DFT results

PET-OMat-S (machine-learned potential) gives trigonal C<sub>2</sub>PbSi (space group P3m1, #156) (P3m1 configuration, 38% heteroatomic pairs) an energy difference ΔE with respect to the P63mc ordered configuration of 9.810 meV atom⁻¹.

MACE-MPA-0+D3(BJ) (machine-learned potential) predicts that Mg3H4O5 (space group P-3m1) (+2.4% uniaxial strain along [1-100], other dimensions held) has an energy difference ΔE with respect to the unstrained lattice of 2.929 meV atom⁻¹ and a uniaxial stress (tension positive) of 4.547 GPa.

revPBE predicts that In3Sn (space group Cmmm) (+1.5% biaxial strain in the (010) plane) (remark: doubtful) has a Fermi-surface average of v<sub>F</sub> of 9.535 10⁵ m/s.

PET-OMat-S (machine-learned potential) predicts that NaAsSeTe (space group P3m1) has an elastic stiffness constant C<sub>11</sub> of 27.14 GPa, an elastic stiffness constant C<sub>12</sub> of 37.67 GPa, an elastic stiffness constant C<sub>13</sub> of 12.47 GPa, an elastic stiffness constant C<sub>33</sub> of 33.29 GPa and an elastic stiffness constant C<sub>44</sub> of 2.10 GPa.

DFT-HSE06 predicts that ScGe2TaO6 (space group Pmm2) has a computed E<sub>g</sub> (direct) of 3.218 eV.

HSEsol gives ZB AsIn ([111] axis strained uniaxially by +1%) a computed E<sub>g</sub> (direct) of 0.304 eV. Measurements on unstrained AsIn (zinc blende, F-43m) find a band gap of 0.42 eV.

PET-OMat-S+D3(BJ) (machine-learned potential) predicts that monoclinic Hf<sub>3</sub>S<sub>5</sub>Se<sub>3</sub>Zr (space group Cm, #8) ((100) in-plane biaxial strain of -1%) has an energy difference ΔE with respect to the unstrained lattice of 2.261 meV atom⁻¹ and an average in-plane stress (tensile positive) of -1.567 GPa.

DFT-PBEsol gives fluorite-type CoSi2 (space group Fm-3m) a Debye temperature from elastic constants of 544.4 K. Experimentally, it has a Debye temperature of 510 K.

SCAN gives monoclinic Cd<sub>4</sub>S<sub>4</sub>SeZn (space group Cm, #8) a computed E<sub>g</sub> (direct) of 1.458 eV.

DFT-PBE predicts that orthorhombic B<sub>12</sub>Cr<sub>8</sub>Hf (space group Immm, #71) has a formation energy per atom of -0.48 eV/atom.

DFT (LDA) gives rhombohedral Co<sub>3</sub>Pd<sub>2</sub> (space group R-3m, #166) a near-Fermi-level density of states (DOS, window half-width ≈ 0.2 eV) of 1.033 states/eV per atom, a spin polarisation in the vicinity of the Fermi level of -66.98 % and a largest local spin magnetic moment μ<sub>spin</sub> of 1.861 μ_B.

DFT-PBE gives rhombohedral LiO<sub>6</sub>RbTa<sub>2</sub> (space group R3m, #160) a formation energy per atom of -2.60 eV/atom.